Computed values

Q: What does r2SCAN+D3(BJ) give for Au2 O4 Sr1 (I41/a) (constrained to the BaAu2O4 lattice)?
A: The theoretical band gap Eg is 1.83 eV.

Task: estimate the GGA-PBEsol result for GaIn2B2As5 (Cm).
Answer: formation energy per atom 0.06 eV/atom

Task: estimate the mBEEF result for Ge1 Pt4 Si3 Ti4 (P-43m).
Answer: formation energy per atom -1.05 eV/atom

Task: estimate the revTPSS result for Cu1 Na1 S1 (P-6m2).
Answer: formation energy per atom -0.58 eV/atom

Q: What does N12 give for C4 Ge1 Pb1 Si4 (Cm)?
A: The near-Fermi-level density of states (DOS, window half-width ≈ 0.2 eV) is 0.141 states/eV per atom.

Task: estimate the r²SCAN result for La2 O6 Sr1 Ti1 (R-3) (constrained to the CaLa2TiO6 lattice).
Answer: theoretical direct band gap 3.981 eV

Task: estimate the EAM (force field) result for D022 TaPd3.
Answer: V/N 15.7 Å³/atom
Experiment gives it a volume of 15.01 Å³/atom (diffraction).

Task: estimate the r²SCAN result for Cd1 Hg3 S1 Se1 Te2 (Cm).
Answer: crystallographic density Dx 7.150 g/cm3, mean nearest-neighbour distance 2.653 Å, a 8.942 Å, b 8.933 Å, lattice constant c 7.709 Å and lattice parameter β (conventional cell) 125.4 deg

Task: estimate the PET-OMat-S (machine-learned potential) result for Cs2LaBiTe4 (P2/m).
Answer: isotropic shear modulus μ (Hill approximation) 12.72 GPa, E_VRH 32.38 GPa, Poisson's ratio (Voigt–Reuss–Hill average) 0.273, speed of sound (longitudinal, polycrystalline) 2.749 km/s, transverse wave speed cT in a polycrystalline solid 1.536 km/s and elastic Debye temperature θD 145.0 K

Q: What does GGA-PBEsol give for Ge2 Nb1 Ti2 Zr1 (P4mm) (remark: without LO-TO splitting)?
A: The ω_max(Γ) is 350 cm⁻¹.

Task: estimate the N12 result for B4 Bi1 P1 Sb2 (R3m) (remark: doubtful: the gap is so narrow that the bands may be inverted).
Answer: hole eff. mass (directional harmonic avg.) 0.209 mₑ

Q: What does HSE give for rocksalt cadmium selenide ((110) in-plane biaxial strain of +2.4%) (remark: doubtful)?
A: The theoretical band gap Eg is 0.37 eV.
Measurements on unstrained CdSe (hexagonal, P63mc) find a band gap of 1.74 eV.

Task: estimate the r²SCAN result for B2 Co4 Ge1 La2 Si1 (Amm2).
Answer: near-Fermi-level density of states (DOS, window half-width ≈ 0.4 eV) 0.537 states/eV per atom, ω_max(Γ) of the simulation cell 590.1 cm⁻¹ and LaCo2BGe–LaCo2BSi mixing energy (I4mm endmembers as reference) 1.336 meV per atom

Q: What does TM give for AgCuAl2 (P63mc) (on the lattice of IrCuAl2)?
A: The near-Fermi-level density of states (DOS, window half-width ≈ 0.2 eV) is 0.207 states/eV per atom.

Task: estimate the B1WC result for Ag2 Ge1 Hg1 Te4 (I-4) ((001) in-plane biaxial strain of +0.75%) (remark: doubtful: the gap is so narrow that the bands may be crossed or inverted).
Answer: theoretical direct band gap 0.088 eV

Q: What does GGA-PBEsol give for Ni1 Ru1 Sc1 Zn1 (Pmmm)?
A: The Poisson's ratio (Voigt–Reuss–Hill average) is 0.312, the speed of sound (longitudinal, polycrystalline) is 5.567 km/s, the transverse wave speed cT in a polycrystalline solid is 2.912 km/s and the elastic Debye temperature θD is 404.8 K.

Task: estimate the GGA-PBEsol result for InB4PAs4 (I-4).
Answer: elastic modulus C33 223.0 GPa, elastic modulus C44 108.4 GPa, ω_max(Γ) of the simulation cell 671.1 cm⁻¹, Poisson's ratio (Voigt–Reuss–Hill average) 0.192, calculated Vickers hardness (empirical relation) 13.80 GPa and speed of sound (longitudinal, polycrystalline) 6.714 km/s

Task: estimate the r2SCAN+D3(BJ) result for 1T-hafnium disulfide (uniaxial strain ∥ [11-20]: -1.5%).
Answer: V/N 22.0 Å³/atom

Task: estimate the GGA-PBEsol result for Al1 C1 Ta1 Ti1 (P63mc).
Answer: intrinsic resistivity at 300 K 14.6 μΩ-cm

Task: estimate the HSE result for Al5 As1 P4 (I-4m2) (at a pressure of 4 GPa).
Answer: theoretical direct band gap 2.281 eV

Q: What does PET-OMat-S (machine-learned potential) give for AlB3N3P (R3m)?
A: The lowest zone-center optical phonon frequency (negative if imaginary) is 148.1 cm⁻¹.

Q: What does r²SCAN give for Nb1 Pd1 Pt1 Rh1 (I-4m2)?
A: The near-Fermi-level density of states (DOS, window half-width ≈ 0.2 eV) is 0.609 states/eV per atom, the average band velocity magnitude at EF is 3.884 10⁵ m/s, the ħω_p (directional average) is 4.767 eV, the ħω_p,ab is 4.651 eV, the Drude plasma frequency for light polarized along c is 4.992 eV and the orientation-averaged ρλ product is 10.86 10⁻¹⁶ Ω m².

Task: estimate the r2SCAN+D3(BJ)-ATM result for Sr2GeO4 (Ama2).
Answer: static k value 12.2

Task: estimate the r²SCAN result for LaNi3Ag2 (Cmmm) (on the lattice of LaNi3Cu2).
Answer: near-Fermi-level density of states (DOS, window half-width ≈ 0.2 eV) 0.498 states/eV per atom, ħω_p (directional average) 3.912 eV and orientation-averaged ρλ product 14.46 10⁻¹⁶ Ω m²